First-principles data

When V3Cr3Au2 (space group R-3) (2/2 superlattice) is calculated with SevenNet-0 (machine-learned potential), the enthalpy of formation is 0.09 eV per atom.
When Y2Cr2In (space group Cmmm) is calculated with PBEsol+DMFT, the theoretical band gap is 0.00 eV.
When AlNbO4 (space group Fd-3m) is calculated with r2SCAN, the average volume per atom is 12.2 Å3/atom.
We ran MN15-L on Zr2Ti2TeSSe6 (space group Pm) (1/1 superlattice) and found that its N(E) within ~0.4 eV of E_F is 0.320 states/eV per atom.
When WMnO4 (space group Cmcm) is calculated with r2SCAN0 (remark: not the ground state), the theoretical band gap is 4.93 eV.
We ran MACE-MPA-0 (machine-learned potential) on MnFeNi4GaSi (space group P4mm) (2/2 superlattice) and found that its G_Hill is 68.04 GPa, its E_Hill is 179.7 GPa, its ν_VRH is 0.321, its longitudinal acoustic velocity (polycrystalline average) is 5.720 km/s, its aggregate shear-wave velocity V_S is 2.938 km/s and its Debye temperature (elastic) is 431.8 K.
When Ga2AlInO4 (space group R-3m) (2 + 2 superlattice) is calculated with r2SCAN, the density ρ is 5.906 g/cm³, the average nearest-neighbor distance is 2.022 angstrom, the unit-cell edge length a is 2.991 angstrom, the c is 75.16 angstrom, the average bond length from Al to its 6 closest atoms is 1.961 angstrom and the average bond length from In to its 6 closest atoms is 2.121 angstrom.
When LaSc3P4 (space group Cmmm) is calculated with MACE-MPA-0 (machine-learned potential), the G_Hill is 58.86 GPa, the E_Hill is 144.7 GPa, the maximum zone-centre vibrational frequency of the computational cell is 333.8 cm⁻¹, the ν_VRH is 0.229, the longitudinal acoustic velocity (polycrystalline average) is 6.508 km/s and the aggregate shear-wave velocity V_S is 3.860 km/s.
When purple plague (AuAl2) (space group Fm-3m) is calculated with optPBE-vdW, the average volume per atom is 18.7 Å3/atom. Experimentally, AuAl2 (Fm-3m) has a volume of 18.00 Å³/atom (diffraction).
We ran r2SCAN on Ba3PtPd4Au4 (space group C2/m) (1/1 superlattice) and found that its average bond length from Pd to its 6 closest atoms is 2.831 angstrom and its average bond length from Au to its 6 closest atoms is 2.822 angstrom.
We ran PBEsol on Ti6MoFe (space group Pm-3) and found that its enthalpy of formation is 0.02 eV per atom.
When NiPtO4 (space group P-3m1) (1 + 1 superlattice) is calculated with EV93, the electron effective mass is 1.30 m_0.
When ZrScCu2Si2 (space group P21/m) (1 + 1 superlattice) is calculated with PET-OMat-S (machine-learned potential), the Debye temperature (elastic) is 484.7 K.
When RhPtAg (space group P2/c) (2 + 2 superlattice) is calculated with MACE-MPA-0 (machine-learned potential), the enthalpy of formation is 0.07 eV per atom.
We ran HSE06 on MoBO4 (space group I-4) and found that its largest atomic spin magnetic moment is 0.822 μ_B.
We ran TM on Nd2MnReGe2 (space group P-4m2) (1 + 1 superlattice) (remark: doubtful: it includes the strain energy of another functional's geometry) and found that its enthalpy of formation is -0.46 eV per atom.
When Pd2Pt2NiCu3 (space group P4/mmm) (2 + 2 superlattice) is calculated with PBEsol, the N(E) within ~0.4 eV of E_F is 0.997 states/eV per atom, the DOS spin polarization near E_F is -20.34 %, the largest atomic spin magnetic moment is 0.804 μ_B, the MCA energy (positive for easy-axis anisotropy) is -0.076 meV atom⁻¹, the magnetocrystalline anisotropy constant K (K > 0 for an easy axis) is -0.929 MJ/m³ and the atomic orbital magnetic moment (most magnetic element) is 0.049 μ_B.
We ran BEEF-vdW on hexagonal delafossite YCuO2 and found that its average volume per atom is 15.9 Å3/atom.
When Ca6Sn2O (space group P-3m1) is calculated with MACE-MPA-0 (machine-learned potential), the average volume per atom is 26.6 Å3/atom.
We ran r2SCAN-L on YLu (space group P-6m2) (3/3 superlattice) (remark: doubtful: it includes the strain energy of another functional's geometry) and found that its enthalpy of formation is 0.01 eV per atom.
We ran HISS on BaBiN3 (space group Pm-3m) and found that its theoretical band gap is 0.00 eV.
We ran PBEsol on Ta4V2FeRu (space group P4/mmm) (1 + 1 superlattice) (remark: doubtful) and found that its MCA energy (positive for easy-axis anisotropy) is -0.053 meV atom⁻¹.
We ran r2SCAN on Cu5Pt5InPb (space group Pmmm) (1/1 superlattice) and found that its N(E) within ~0.4 eV of E_F is 0.310 states/eV per atom.
We ran RPA@r2SCAN on AgO (space group C2/m) and found that its enthalpy of formation is -0.02 eV per atom. As measured, Ag2O2 (P21/c) has a formation enthalpy of -24.3 kJ/mol (single crystal, 298 K).